Q: What does PET-OMat-S (machine-learned potential) give for Al2Co3 (space group #166)?
A: The V/N is 11.8 Å³ per atom.

Task: estimate the PBEsol result for Ni5Si2 (space group #15) (remark: doubtful: it relaxed to a cell whose proportions differ from the given one's by over 8%).
Answer: V/N 10.8 Å³ per atom

Task: estimate the PBEsol result for β-WB (space group #63) (uniaxial strain ε = -1.6% along [010]).
Answer: V/N 10.2 Å³ per atom
In experiments on unstrained WB (I41/amd), the volume is 10.27 Å³/atom (diffraction).

Task: estimate the PBEsol result for ZrSnSe2S2 (space group #81).
Answer: V/N 29.0 Å³ per atom